First-principles data

strontium tantalum titanium oxide Sr<sub>3</sub>Ta<sub>2</sub>TiO<sub>9</sub> (P-3m1, No. 164) / DFT-PBEsol / C33: 288.7 GPa / C44: 120.2 GPa / VRH Poisson's ratio: 0.278
intermetallic Mg<sub>4</sub>Zr<sub>5</sub> (I4/mmm, No. 139) / DFT-PBEsol / C33: 92.19 GPa / C44: 49.03 GPa / VRH Poisson's ratio: 0.299 / longitudinal sound speed in the polycrystalline material: 4.882 km/s / polycrystalline transverse sound velocity: 2.613 km/s / Debye temperature derived from elastic moduli: 311.6 K
Rb<sub>2</sub>TeCl<sub>4</sub>I<sub>2</sub> (I4/m, No. 87) / DFT-r2SCAN / C33: 16.91 GPa / C44: 5.30 GPa / VRH Poisson's ratio: 0.289 / longitudinal sound speed in the polycrystalline material: 2.113 km/s / polycrystalline transverse sound velocity: 1.151 km/s / Debye temperature derived from elastic moduli: 115.5 K
intermetallic Mg<sub>3</sub>La<sub>3</sub>Pd<sub>2</sub>In (P-62m, No. 189) / DFT-PBEsol / C33: 98.13 GPa / C44: 34.11 GPa / VRH Poisson's ratio: 0.316 / longitudinal sound speed in the polycrystalline material: 3.859 km/s / polycrystalline transverse sound velocity: 2.002 km/s / Debye temperature derived from elastic moduli: 230.3 K
NiCu3Al3 (R3m) / DFT-PBEsol / C33: 292.7 GPa / C44: 54.17 GPa / VRH Poisson's ratio: 0.319 / longitudinal sound speed in the polycrystalline material: 5.834 km/s / polycrystalline transverse sound velocity: 3.008 km/s / Debye temperature derived from elastic moduli: 430.3 K
vanadium carbide V<sub>3</sub>C<sub>2</sub> (P4/mbm, No. 127) / DFT-r2SCAN / C33: 526.1 GPa / C44: 174.5 GPa / VRH Poisson's ratio: 0.248 / longitudinal sound speed in the polycrystalline material: 9.241 km/s / polycrystalline transverse sound velocity: 5.349 km/s / Debye temperature derived from elastic moduli: 842.9 K
RuSn2 (I4/mcm) / DFT-PBEsol / C33: 223.5 GPa / C44: 66.08 GPa / VRH Poisson's ratio: 0.282 / longitudinal sound speed in the polycrystalline material: 4.853 km/s / polycrystalline transverse sound velocity: 2.674 km/s / Debye temperature derived from elastic moduli: 331.1 K
Zr<sub>2</sub>NiAsP (P6<sub>3</sub>/mmc, No. 194) / DFT-PBEsol / C33: 195.5 GPa / C44: 112.9 GPa / VRH Poisson's ratio: 0.277 / longitudinal sound speed in the polycrystalline material: 6.260 km/s / polycrystalline transverse sound velocity: 3.475 km/s / Debye temperature derived from elastic moduli: 454.5 K
titanium manganese antimonide TiMnSb (P4/nmm, No. 129) / WC / C33: 234.7 GPa / C44: 21.97 GPa / VRH Poisson's ratio: 0.333 / longitudinal sound speed in the polycrystalline material: 5.081 km/s / polycrystalline transverse sound velocity: 2.541 km/s / Debye temperature derived from elastic moduli: 330.5 K
Y2Rh4AlGe3 (P-4m2) / DFT-PBEsol / C33: 196.7 GPa / C44: 44.60 GPa / VRH Poisson's ratio: 0.392
Ti<sub>4</sub>SnC<sub>2</sub>P (P-6m2, No. 187) / DFT-PBEsol / C33: 320.7 GPa / C44: 133.0 GPa / VRH Poisson's ratio: 0.216 / longitudinal sound speed in the polycrystalline material: 7.591 km/s / polycrystalline transverse sound velocity: 4.567 km/s / Debye temperature derived from elastic moduli: 633.1 K
TaNi (P4/nmm) / DFT-r2SCAN / C33: 341.9 GPa / C44: 107.5 GPa / VRH Poisson's ratio: 0.329 / longitudinal sound speed in the polycrystalline material: 4.966 km/s / polycrystalline transverse sound velocity: 2.507 km/s / Debye temperature derived from elastic moduli: 345.2 K
intermetallic CaTa<sub>2</sub>Ru<sub>3</sub> (P4/mmm, No. 123) / DFT-r2SCAN / C33: 216.3 GPa / C44: 67.25 GPa / VRH Poisson's ratio: 0.261 / longitudinal sound speed in the polycrystalline material: 4.785 km/s / polycrystalline transverse sound velocity: 2.722 km/s / Debye temperature derived from elastic moduli: 349.3 K
intermetallic Sc<sub>2</sub>Pd<sub>3</sub>Sn<sub>2</sub> (R3m, No. 160) / DFT-PBEsol / C33: 186.1 GPa / C44: 36.53 GPa / VRH Poisson's ratio: 0.366 / longitudinal sound speed in the polycrystalline material: 4.534 km/s / polycrystalline transverse sound velocity: 2.084 km/s / Debye temperature derived from elastic moduli: 263.2 K
intermetallic CaMgCu (P4/nmm, No. 129) / DFT-PBEsol / C33: 64.06 GPa / C44: 25.90 GPa / VRH Poisson's ratio: 0.282
magnesium lanthanum nitride MgLa<sub>2</sub>N<sub>2</sub> (I4/mmm, No. 139) / DFT-PBEsol / C33: 133.3 GPa / C44: 63.55 GPa / VRH Poisson's ratio: 0.245 / longitudinal sound speed in the polycrystalline material: 5.386 km/s / polycrystalline transverse sound velocity: 3.128 km/s / Debye temperature derived from elastic moduli: 388.0 K
BeZnSnGeP₄ (#82) / DFT-r2SCAN / C33: 138.9 GPa / C44: 68.49 GPa / highest Γ-point phonon frequency of the simulation cell: 538.3 cm-1 / formation energy referenced to the I-4 phases of Be<sub>2</sub>SnGeP<sub>4</sub> and Zn<sub>2</sub>SnGeP<sub>4</sub>: 16.01 meV per atom / VRH Poisson's ratio: 0.230 / longitudinal sound speed in the polycrystalline material: 6.182 km/s
intermetallic TiMoCu (P4/nmm, No. 129) / DFT-PBEsol / C33: 310.3 GPa / C44: 79.99 GPa / VRH Poisson's ratio: 0.300 / longitudinal sound speed in the polycrystalline material: 6.128 km/s / polycrystalline transverse sound velocity: 3.278 km/s / Debye temperature derived from elastic moduli: 450.3 K
CrMoCN (P-3m1, No. 164) / DFT-PBEsol / C33: 866.8 GPa / C44: 285.6 GPa / VRH Poisson's ratio: 0.213 / longitudinal sound speed in the polycrystalline material: 9.485 km/s / polycrystalline transverse sound velocity: 5.726 km/s / Debye temperature derived from elastic moduli: 907.2 K
copper indium selenide CuInSe<sub>2</sub> (I-42m, No. 121) / LDA+U / C33: 34.26 GPa / C44: 6.61 GPa / VRH Poisson's ratio: 0.322 [experiment: CuInSe2 (I-42d): Poisson's ratio = 0.35 (polycrystal, 295 K, from pulse-echo speeds of sound)]
intermetallic SrTaIr<sub>2</sub>Al (I-4m2, No. 119) / DFT-PBEsol / C33: 199.4 GPa / C44: 39.65 GPa / VRH Poisson's ratio: 0.368 / longitudinal sound speed in the polycrystalline material: 4.096 km/s / polycrystalline transverse sound velocity: 1.871 km/s / Debye temperature derived from elastic moduli: 232.3 K
intermetallic BaIr<sub>2</sub>GaSn (P4/nmm, No. 129) / DFT-PBEsol / C33: 152.0 GPa / C44: 38.24 GPa / VRH Poisson's ratio: 0.352 / longitudinal sound speed in the polycrystalline material: 3.820 km/s / polycrystalline transverse sound velocity: 1.827 km/s / Debye temperature derived from elastic moduli: 220.9 K
Hf3W3C4Si2 (P3m1) / DFT-HSE06 / C33: 357.3 GPa / C44: 190.3 GPa / VRH Poisson's ratio: 0.305
intermetallic Y<sub>5</sub>Zn (P4/mmm, No. 123) / DFT-PBEsol / C33: 68.54 GPa / C44: 37.20 GPa / VRH Poisson's ratio: 0.248 / longitudinal sound speed in the polycrystalline material: 4.068 km/s / polycrystalline transverse sound velocity: 2.354 km/s / Debye temperature derived from elastic moduli: 256.7 K
LaY2In3 (P4/mmm) / DFT-PBEsol / C33: 77.82 GPa / C44: 49.33 GPa / VRH Poisson's ratio: 0.311
L10 AuCu (P4/mmm, No. 123) / DFT-PBEsol / C33: 181.6 GPa / C44: 74.58 GPa / VRH Poisson's ratio: 0.396 / longitudinal sound speed in the polycrystalline material: 3.836 km/s / polycrystalline transverse sound velocity: 1.593 km/s / Debye temperature derived from elastic moduli: 221.6 K
intermetallic Hf<sub>2</sub>AgZn<sub>2</sub> (P4/mbm, No. 127) / DFT-PBEsol / C33: 154.1 GPa / C44: 96.88 GPa / VRH Poisson's ratio: 0.296 / longitudinal sound speed in the polycrystalline material: 4.283 km/s / polycrystalline transverse sound velocity: 2.304 km/s / Debye temperature derived from elastic moduli: 295.7 K
InSbTe2 (R-3m) / DFT (LDA) / C33: 55.40 GPa / C44: 45.47 GPa / VRH Poisson's ratio: 0.262
intermetallic TaCo<sub>2</sub>Al<sub>5</sub> (I4/mmm, No. 139) / DFT-PBEsol / C33: 256.7 GPa / C44: 116.2 GPa / VRH Poisson's ratio: 0.217 / longitudinal sound speed in the polycrystalline material: 6.724 km/s / polycrystalline transverse sound velocity: 4.040 km/s / Debye temperature derived from elastic moduli: 559.3 K
barium strontium bismuth oxide Ba<sub>2</sub>Sr<sub>4</sub>Bi<sub>3</sub>O<sub>2</sub> (I4/mmm, No. 139) / DFT-PBEsol / C33: 57.53 GPa / C44: 13.34 GPa / VRH Poisson's ratio: 0.301 / longitudinal sound speed in the polycrystalline material: 3.114 km/s / polycrystalline transverse sound velocity: 1.660 km/s / Debye temperature derived from elastic moduli: 174.3 K
Ti<sub>4</sub>C<sub>2</sub>AsP (P-6m2, No. 187) / DFT-PBEsol / C33: 327.4 GPa / C44: 167.2 GPa / VRH Poisson's ratio: 0.301 / longitudinal sound speed in the polycrystalline material: 7.577 km/s / polycrystalline transverse sound velocity: 4.041 km/s / Debye temperature derived from elastic moduli: 578.2 K
intermetallic PtAgBi<sub>6</sub> (R-3, No. 148) / DFT-PBEsol / C33: 61.85 GPa / C44: 21.47 GPa / VRH Poisson's ratio: 0.371 / longitudinal sound speed in the polycrystalline material: 2.676 km/s / polycrystalline transverse sound velocity: 1.212 km/s / Debye temperature derived from elastic moduli: 134.4 K